Simulation summary

| Formula | Space group | System | Theory | Remark | Result | measured |
|---|---|---|---|---|---|---|
| AlB2-type manganese diboride | - | - | PBEsol+SOC | - | electronic DOS in a window of about ±0.4 eV centered on the Fermi energy 0.268 states/eV per atom; largest on-site spin moment 2.378 μB; largest single-atom μ_orb (magnitude) 0.003 μB | ordered moment = 2.6 μB (for Mn, by neutron diffraction) |
| delafossite InAgO₂ | - | shear strain of +3.38% between the [11̄00] and [112̄0] directions | SCAN+rVV10 | - | conduction-band effective mass 0.31 m0 | - |
| tantalum tungsten platinum sulfide (TaWPtS₆) | Cm, #8 | - | BEEF-vdW | doubtful: it includes the strain energy of another functional's geometry | formation enthalpy -0.63 eV per atom | - |
| Na3CaYSe4 | P-43m | - | DFT (PBEsol) | without LO-TO splitting | top zone-centre optical mode 263 cm^-1 | - |
| Sc2AgGa2 | P4/mbm | - | hybrid DFT (HSE06) | - | formation enthalpy -0.57 eV per atom | - |
| scandium oxide (Sc₃O) | P6₃/mcm, #193 | - | TM | - | atomic volume 18.2 Å³ per atom | - |
| intermetallic BaAgCu₂ | R3̄m, #166 | - | PET-OMat-S (machine-learned potential) | - | K_0 41 GPa | - |
| cadmium molybdenum fluoride (CdMoF₆) | R3̄, #148 | cell parameters taken from MgMoF₆ | DFT (r2SCAN) | - | net spin moment 0.25 μB/atom | - |
| intermetallic NbRuCoAl₉ | R3, #146 | - | PET-OMat-S (machine-learned potential) | - | C44 77.60 GPa; ν_VRH 0.294; longitudinal sound speed in the polycrystalline material 6.466 km/s; polycrystalline transverse sound velocity 3.490 km/s; elastic Debye temperature θ_D 468.9 K | - |
| Mg5AgIn | P4/mmm | - | hybrid DFT (HSE06) | - | calculated bandgap energy 0.00 eV | - |
| ordered YAs₀.₇₅P₀.₂₅ | Pm3̄m, #221 | - | PET-OMat-S (machine-learned potential) | - | K_0 76 GPa | - |
| C₁₃H₁₂N₂O₂ | P1̄, #2 | +2.4% (001) biaxial strain, out-of-plane dimension fixed | DFT (LDA) | - | conduction-band effective mass 7.42 m0 | - |
| cesium rubidium copper antimonide (Cs₄RbCuSb₂) | R3̄m, #166 | under uniaxial strain of +2% in the [11̄00] direction | hybrid DFT (HSE06) | doubtful | reciprocal of the direction-averaged inverse hole effective mass 0.897 m0 | - |
| intermetallic Ta₂NbW₅ | Fmmm, #69 | - | SOGGA | - | atomic volume 16.2 Å³ per atom | - |
| MoTe₂ (molybdenum ditelluride) | P6₃mc, #186 | cell parameters taken from ZrTe₂ | r2SCAN+rVV10 | - | mean nearest-neighbour distance 2.817 Å; ⟨d⟩ from the Mo site to its 6 NNs 2.817 Å | - |
| intermetallic BaCdIrZn₆ | P3m1, #156 | - | PET-OMat-S (machine-learned potential) | - | atomic volume 19.5 Å³ per atom | - |